Task: estimate the DFT-r2SCAN result for fergusonite LuTaO4 [C2/c].
Answer: ε(0) 19.2
Experiment gives LuTaO4 (M'-type fergusonite, P2/a, P2/c) a static permittivity of 16.2 (ceramic, 300 K, infrared reflectivity fit).

Q: What does r2SCAN+D4 give for NbO2I [P2_1/m]?
A: The crystallographic density D_x is 5.34 g/cm3 and the energy above the convex hull of competing phases is -18 meV per atom.

Q: What does r2SCAN+rVV10 give for Sr2ThP2 [P-3m1]?
A: The mean atomic volume is 33.0 Å^3/atom.

Q: What does DFT-PBE give for LaNb4 [P4/nmm] (no spin)?
A: The formation energy per atom is 0.12 eV/atom.

Q: What does RPBE give for the (110) surface of Tm2BC2 [I4/mmm]?
A: The dissociative adsorption barrier of gas-phase NH3 (RPBE) is 0.00 eV, the DFT-RPBE NH3 dissociation barrier relative to the adsorbed molecule is 0.53 eV, the E_TS for NH3 dissociation in RPBE is -0.07 eV, the RPBE E_ads(NH3, molecular) is -0.60 eV and the DFT-RPBE energy of side-by-side NH3 dissociation products is -1.53 eV.

Task: estimate the r2SCAN+rVV10 result for CaO2 [I4/mmm].
Answer: formation energy per atom -2.15 eV/atom
As measured, it has a formation enthalpy of -157.5 kcal/mol (CaC2 type, 298 K).

Q: What does DFT-r2SCAN give for Ni3OsIr2Pt2 [P4mm]?
A: The crystallographic density D_x is 17.96 g/cm3, the energy above the convex hull of competing phases is 56 meV per atom, the energy of cohesion is 5.98 eV/atom and the total density of states (TDOS) at E_F is 0.93 per eV per atom.

Q: What does DFT-PBE give for ScNi4Al8 [I4/mmm]?
A: The mean atomic volume is 14.1 Å^3/atom.

Q: What does DFT-r2SCAN give for Cu3GeS3Br [Pm]?
A: The crystallographic density D_x is 4.70 g/cm3, the energy above the convex hull of competing phases is 37 meV per atom and the total density of states (TDOS) at E_F is 0.06 per eV per atom.

Task: estimate the r2SCAN+rVV10 result for NbSn2 [Fddd].
Answer: crystallographic density D_x 8.21 g/cm3, energy above the convex hull of competing phases -24 meV per atom, energy of cohesion 4.73 eV/atom and total density of states (TDOS) at E_F 0.53 per eV per atom
Experimentally, it has a density of 8.08 g/cm³.

Task: estimate the DFT-r2SCAN result for Ni6Sn2Si [P-62m].
Answer: mean atomic volume 13.2 Å^3/atom

Task: estimate the DFT-r2SCAN result for epsilon1-Cu3Ge.
Answer: formation energy per atom 0.01 eV/atom